Calculated properties

When a neutral palladium-on-zinc antisite (4-fold site) in tetragonal Ba2 Ga4 Pd1 Zn3 (No. 115) (30-atom host supercell) is calculated with HSE06, the density of states N(E) averaged over approximately E_F ± 0.4 eV is 0.387 states/eV per atom.
When Sc substituting for Ru in RuO2 (Pa-3) (1 in 8) is calculated with r²SCAN+D3(BJ)-ATM, the density of states N(E) averaged over approximately E_F ± 0.4 eV is 0.543 states/eV per atom.
When rhombohedral Ta1 Ti1 V3 W1 (No. 160) is calculated with LDA, the density of states N(E) averaged over approximately E_F ± 0.4 eV is 1.285 states/eV per atom.
When Ni substituting for Pt in Y3IrPtAgIn3 (P3) (1 in 6) is calculated with HSE12s, the density of states N(E) averaged over approximately E_F ± 0.4 eV is 0.457 states/eV per atom.
When Ta substituting for V in MgV2O4 (I41/amd) (1 in 8) is calculated with r2SCAN, the density of states N(E) averaged over approximately E_F ± 0.4 eV is 0.314 states/eV per atom, the degree of spin polarisation around E_F is 21.85 %, the M_tot per cell is 2.538 μ_B and the largest single-site spin moment (m_max) is 2.010 μ_B.
We ran r2SCAN on a cadmium dopant on an indium site (next to 1 Ag, 6 In and 4 Ni) in trigonal Ag1 In9 Ni5 (No. 157) (dopant: Cd, 5.56%) and found that its density of states N(E) averaged over approximately E_F ± 0.4 eV is 0.315 states/eV per atom.
We ran rev-vdW-DF2 on an antimony dopant on a selenium site (site 2 of 2) in hexagonal niobium(IV) selenide (No. 194) (site fraction 1/32) and found that its density of states N(E) averaged over approximately E_F ± 0.4 eV is 0.642 states/eV per atom.
We ran HSE06 on a neutral vacant rhodium site in tetragonal Pt1 Rh1 Sc1 Y1 (No. 99) (32-atom host supercell) and found that its density of states N(E) averaged over approximately E_F ± 0.4 eV is 0.418 states/eV per atom.
When a neutral vacant lanthanum site in cubic Co1 H6 La1 Sr1 (No. 216) (36-atom host supercell) is calculated with HSE06, the density of states N(E) averaged over approximately E_F ± 0.4 eV is 0.091 states/eV per atom, the degree of spin polarisation around E_F is 99.97 % and the largest single-site spin moment (m_max) is 0.952 μ_B.
Experimentally, Fe3 Ge1 (Pm-3m) has an ordered moment of 2.2 μB (for Fe, magnetization and Mossbauer spectroscopy). We ran PBEsol on cubic Fe3 Ge1 (No. 221) and found that its density of states N(E) averaged over approximately E_F ± 0.4 eV is 0.931 states/eV per atom, its degree of spin polarisation around E_F is -52.17 % and its largest single-site spin moment (m_max) is 2.140 μ_B.
When a tantalum dopant on a scandium site in trigonal Cu2 Ga2 Sc1 Y1 (No. 164) (site fraction 1/6) is calculated with HISS, the density of states N(E) averaged over approximately E_F ± 0.4 eV is 0.383 states/eV per atom.
We ran r2SCAN on an antimony dopant on a ruthenium site in hexagonal Al1 N2 Ru1 Ti4 (No. 187) (site fraction 1/4) and found that its density of states N(E) averaged over approximately E_F ± 0.4 eV is 0.491 states/eV per atom.
When a tantalum dopant on a zirconium site in orthorhombic Al5 Cu1 Zr2 (No. 55) (site fraction 1/8) is calculated with r2SCAN, the density of states N(E) averaged over approximately E_F ± 0.4 eV is 0.254 states/eV per atom.
We ran MS1 on the neutral argon interstitial in orthorhombic Au1 Ru2 Y5 (No. 69) (32-atom host supercell) and found that its density of states N(E) averaged over approximately E_F ± 0.4 eV is 0.730 states/eV per atom.
When a manganese dopant on a cobalt site in monoclinic C2 Ca2 Co1 N2 (No. 15) (site fraction 1/4) is calculated with HSE06, the density of states N(E) averaged over approximately E_F ± 0.4 eV is 0.086 states/eV per atom, the degree of spin polarisation around E_F is 85.86 %, the M_tot per cell is 2 μ_B and the largest single-site spin moment (m_max) is 0.990 μ_B.
We ran r2SCAN on Sb substituting for Al in Cu2Sb-type MnAlGe (P4/nmm) (1 in 8) and found that its density of states N(E) averaged over approximately E_F ± 0.4 eV is 0.436 states/eV per atom, its degree of spin polarisation around E_F is 4.72 %, its M_tot per cell is 22.25 μ_B and its largest single-site spin moment (m_max) is 3.081 μ_B.
When orthorhombic Ta6 Ti1 W5 (No. 71) is calculated with r²SCAN+SOC, the density of states N(E) averaged over approximately E_F ± 0.4 eV is 0.862 states/eV per atom.
When a chromium dopant on a vanadium site (site 2 of 3) in monoclinic Pd1 V5 (No. 12) (site fraction 1/20) is calculated with HISS, the density of states N(E) averaged over approximately E_F ± 0.4 eV is 0.650 states/eV per atom.
When rhombohedral Al2 As1 Sb1 (No. 166) is calculated with HISS, the density of states N(E) averaged over approximately E_F ± 0.4 eV is 0.257 states/eV per atom.
When TaNb3Mo4 (Pmmm) is calculated with OFR2, the density of states N(E) averaged over approximately E_F ± 0.4 eV is 0.731 states/eV per atom.
When a neutral N vacancy (site 2 of 4) in Ga3AlN2Sb2 (P1) (32-atom cell) is calculated with r2SCAN, the density of states N(E) averaged over approximately E_F ± 0.4 eV is 0.191 states/eV per atom.
We ran r2SCAN on monoclinic Ag5 Cu1 Sb2 Sn2 (No. 6) and found that its density of states N(E) averaged over approximately E_F ± 0.4 eV is 0.374 states/eV per atom, its Γ-point frequency of the computational cell's topmost phonon branch is 170.6 cm⁻¹ and its enthalpy of mixing ΔH_mix from the P21/m end members Ag3SnSb and Cu3SnSb is 5.227 meV/atom.
We ran PBEsol on a neutral vacant germanium site in orthorhombic Ge1 Si1 Ti1 (No. 43) (36-atom host supercell) and found that its density of states N(E) averaged over approximately E_F ± 0.4 eV is 0.465 states/eV per atom.
When a neutral Cr-on-Al antisite in Cr6AlP (Pm-3) (32-atom cell) is calculated with LDA, the density of states N(E) averaged over approximately E_F ± 0.4 eV is 0.799 states/eV per atom.
We ran HISS on Sn substituting for Mg (13-fold site) in Mg4CuIn (C2/c) (1 in 16) and found that its density of states N(E) averaged over approximately E_F ± 0.4 eV is 0.319 states/eV per atom.
We ran PBEsol on tetragonal Ge4 La2 Mg1 Rh3 (No. 115) and found that its density of states N(E) averaged over approximately E_F ± 0.4 eV is 0.618 states/eV per atom.
We ran TM on orthorhombic B4 Nb1 Sr1 (No. 65) and found that its density of states N(E) averaged over approximately E_F ± 0.4 eV is 0.277 states/eV per atom.
We ran r²SCAN+rVV10 on neutral interstitial ruthenium in tetragonal As2 Cs1 Ru2 (No. 139) (25-atom host supercell) and found that its density of states N(E) averaged over approximately E_F ± 0.4 eV is 0.793 states/eV per atom.
When Co substituting for Mn (15-fold site) in Mn5Si3 (P63/mcm) (1 in 20) is calculated with HSEsol, the density of states N(E) averaged over approximately E_F ± 0.4 eV is 0.300 states/eV per atom, the degree of spin polarisation around E_F is -29.03 % and the largest single-site spin moment (m_max) is 3.710 μ_B.
When orthorhombic Al2 Au3 (No. 62) is calculated with LDA (remark: doubtful), the density of states N(E) averaged over approximately E_F ± 0.4 eV is 0.230 states/eV per atom.
When monoclinic titanium disilicide (No. 15) is calculated with HSE06, the density of states N(E) averaged over approximately E_F ± 0.4 eV is 0.214 states/eV per atom.
We ran r2SCAN on a neutral vacant tellurium site (site 1 of 2) in monoclinic P1 Si1 Te2 Y4 (No. 10) (32-atom host supercell) and found that its density of states N(E) averaged over approximately E_F ± 0.4 eV is 0.344 states/eV per atom.